Computed values

crystal	space group	system	method	result	experiment
Fe2PtPd5	P4/mmm	-	PBEsol	density ρ 12.40 g/cm3; average nearest-neighbour interatomic distance 2.702 Å; length of lattice vector a 3.822 Å; unit-cell parameter c 7.688 Å; Fe-site bond length averaged over the 12 nearest neighbours 2.708 Å	-
CsCl-type rubidium chloride	-	uniaxial strain ∥ [110]: +3.6%	PBEsol	density ρ 3.358 g/cm3; average nearest-neighbour interatomic distance 3.329 Å; minimum first-shell coordination distance d_min of Cl 3.329 Å; longest center-to-vertex distance in the Cl coordination polyhedron 3.447 Å; mean ε_trans -0.882 %	unstrained RbCl (phase not stated): density = 2800 kg/m³ (cubic)
As2Ge2Te5	No. 164	P-3m1 ordered phase, 0% dissimilar pairs	rVV10	density ρ 6.007 g/cm3; average nearest-neighbour interatomic distance 2.948 Å; length of lattice vector a 4.255 Å; unit-cell parameter c 32.91 Å	As2Ge2Te5 (trigonal, P-3m1): density = 6.3 g/cm³ (X-ray density)
wurtzite CdS	P63mc	-	PBEsol	density ρ 4.847 g/cm3; average nearest-neighbour interatomic distance 2.522 Å; length of lattice vector a 4.126 Å; unit-cell parameter c 6.715 Å; S-site bond length averaged over the 4 nearest neighbours 2.524 Å	density = 4.82 g/cm³ (300 K), a = 4.135, c = 6.749 Å (hexagonal)
GePtRuSi	No. 31	-	PBE	density ρ 10.91 g/cm3; average nearest-neighbour interatomic distance 2.479 Å; length of lattice vector a 3.268 Å; b lattice parameter 5.701 Å; unit-cell parameter c 6.484 Å; Ru-site bond length averaged over the 10 nearest neighbours 2.716 Å	-
Al4C5HfTi	No. 160	-	PBEsol	density ρ 5.282 g/cm3; average nearest-neighbour interatomic distance 2.049 Å; length of lattice vector a 3.276 Å; unit-cell parameter c 40.02 Å; Ti-site bond length averaged over the 6 nearest neighbours 2.254 Å	-
1T-niobium(IV) telluride	No. 164	-	PBE+D3(BJ)	density ρ 7.672 g/cm3; average nearest-neighbour interatomic distance 2.789 Å; length of lattice vector a 3.634 Å; unit-cell parameter c 6.586 Å; Nb-site bond length averaged over the 6 nearest neighbours 2.789 Å	NbTe2 (C2/m): density = 7.6 g/cm³; NbTe2 (P-3m1): a = 3.66 Å (nanostructure)
F3HgRb	No. 221	under biaxial strain of +1% in the (001) plane	PBE	density ρ 5.684 g/cm3; average nearest-neighbour interatomic distance 2.508 Å; minimum first-shell coordination distance d_min of F 2.296 Å; longest center-to-vertex distance in the F coordination polyhedron 2.336 Å; strain along the (001) plane normal -0.731 %	-